| Compound | Space group | System | measured | Method | Result |
|---|---|---|---|---|---|
| NiSbSe | P213 | - | a = 6.09 Å | DFT-PBEsol | lattice constant a 6.028 Å |
| Al2InN3 | No. 36 | substitutional Si impurity at the Al site (Si_Al) (site 2 of 2), on 1 of 8 sublattice sites | - | DFT (LDA) | lattice constant a 3.175 Å; lattice constant b 16.84 Å; lattice constant c 5.241 Å; mean distance from the doped site to its 4 nearest neighbours 1.794 Å; change in volume per atom -0.185 % |
| Ga4TeSeS2 | P3m1 | Al substituting for Ga (site 4 of 4), 1 in 16 | - | PBE+D3(BJ) | lattice constant a 3.774 Å; lattice constant c 15.94 Å; mean distance from the doped site to its 4 nearest neighbours 2.379 Å; change in volume per atom -0.108 % |
| YNbO4 | P2/c | Ca substituting for Y, 1 in 4 | - | DFT (r2SCAN) | lattice constant a 5.102 Å; lattice constant b 5.450 Å; lattice constant c 5.344 Å; mean distance from the doped site to its 8 nearest neighbours 2.428 Å; change in volume per atom 0.976 % |
| AlGa2PAs2 | No. 44 | - | - | DFT-PBEsol | lattice constant a 3.958 Å; lattice constant b 11.87 Å; lattice constant c 5.590 Å; density 4.392 g/cm³; mean distance to the nearest neighbour 2.393 Å; shortest distance between two atoms 2.362 Å |
| LiRbSe | No. 129 | substitutional Pt impurity at the Li site (Pt_Li), on 1 of 8 sublattice sites | - | DFT (r2SCAN) | lattice constant a 4.614 Å; lattice constant c 7.470 Å; mean distance from the doped site to its 4 nearest neighbours 2.676 Å; change in volume per atom -0.034 % |
| ZrSiC2 | P63mc | Sc substituting for Zr, 12.5% Sc | - | DFT-PBEsol | lattice constant a 3.332 Å; lattice constant c 10.93 Å; mean distance from the doped site to its 4 nearest neighbours 2.152 Å; change in volume per atom -0.517 % |
| AlY3Sc2N6 | No. 10 | - | - | DFT-PBE | lattice constant a 5.732 Å; lattice constant b 3.291 Å; lattice constant c 8.072 Å |